Computed values

We ran DD-RSH-CAM on AlInSb₂ in P4̄m2 (-0.8% biaxial strain parallel to (001)) and found that its calculated smallest direct gap is 1.118 eV.

When zinc-blende HgTe (+1.5% biaxial strain parallel to (110)) is calculated with r²SCAN+D3(BJ)+SOC, the energy relative to the unstrained cell is 3.224 meV/atom and the mean in-plane stress, positive in tension is 1.008 GPa.

We ran r²SCAN on BaScSiF in P4/nmm and found that its calculated band gap is 0.89 eV.

When Cd₃MgSeTe₃ in R3m is calculated with r²SCAN+D4, the calculated smallest direct gap is 1.353 eV.

In the lab, SnCuRh2 (Fm-3m) shows a volume of 14.51 Å³/atom (diffraction). We ran LDA on L21 SnCuRh₂ and found that its volume is 14.0 Å³/atom.

When BaCdBO3F in P-6 is calculated with HSE, the calculated band gap is 4.36 eV.

We ran GGA-PBEsol on CuHfGe in P6̄m2 (fixed HfCuSn cell) and found that its resistivity from phonons at 300 K (in the basal plane) is 127.0 μΩ cm, its resistivity from phonons at 300 K (along c) is 106.5 μΩ cm, its electron-phonon coupling constant λ is 0.551 and its electrons' mean free path at 300 K is 2.645 nm.

When Zn₃Cd₄S₅Te₂ in R3m (+0.5% biaxial strain parallel to (0001)) is calculated with r²SCAN, the lowest optical phonon at the zone centre (negative if imaginary) is 17.86 cm⁻¹.

We ran PET-OMAD-S (machine-learned potential) on Zr₄CN₃ in Cmmm and found that its shear modulus (Hill average) is 141.1 GPa, its Young's modulus (Hill average) is 352.3 GPa, its Poisson's ratio (Hill average) is 0.249, its longitudinal speed of sound in a polycrystal is 7.636 km/s, its transverse speed of sound in a polycrystal is 4.415 km/s and its elastic Debye temperature is 637.0 K.

We ran GGA-PBEsol on V6AgNi in Pm-3 (remark: without LO-TO splitting) and found that its highest zone-center phonon frequency is 300 cm-1.

When Sc₂ZnLi₂Se₄S in Cm is calculated with r²SCAN, the mean distance from Sc to its 4 nearest neighbours is 2.551 Å.

We ran HSEsol on Zn₂HgMgTe₄ in Cm and found that its calculated band gap is 1.36 eV.

We ran r²SCAN on MgCdPbZnSe4 in I-4 (+1% uniaxial strain along [110]) and found that its static dielectric constant is 10.4.

When Sn₂WS₂Se₄ in P3m1 is calculated with rVV10+SOC, the density of states within about 0.2 eV of the Fermi level is 0.284 states/eV per atom.

When PbFCl-type LaSF is calculated with SOGGA, the formation energy is -3.12 eV/atom.

When AlInO₃ in R3̄ is calculated with LDA, the mean electron effective mass is 0.30 m_e.

When CuNiRhHf in Pmmm (-1.6% biaxial strain parallel to (001)) is calculated with HSE, the lowest optical phonon at the zone centre (negative if imaginary) is 121.0 cm⁻¹.

We ran GGA-PBEsol on Tl₂GeClBr₃ in Immm (remark: doubtful) and found that its mean electronic relative permittivity is 7.109 and its long-wavelength refractive index (mean over directions) is 2.666.

We ran GGA-PBEsol on Li₄Cs₄PoTe₃ in I4mm and found that its formation energy is -1.05 eV/atom.

We ran GGA-PBEsol on TiZnF₆ in R3̄ (remark: doubtful: two programs disagree under PBEsol) and found that its mean lattice thermal conductivity at 300 K is 2.201 W/(m K), its lattice thermal conductivity across the c axis at 300 K is 2.066 W/(m K), its lattice thermal conductivity along the c axis at 300 K is 2.471 W/(m K) and its mean lattice thermal conductivity at 300 K with a single isotope of each element is 2.204 W/(m K).

We ran r²SCAN+D3(BJ) on SnHfS₂Te₂ in P3m1 and found that its formation energy is -0.84 eV/atom.

When AgCu2Pt in P-6m2 is calculated with r²SCAN, the formation energy is -0.01 eV/atom.

We ran GGA-PBEsol on Al₅Hf in Cmmm (uniaxially strained by +1% along [001]) and found that its volume is 16.7 Å³/atom.

When Ni₅Mn in Cmmm is calculated with AM05, the net magnetic moment is 1.03 μB/atom.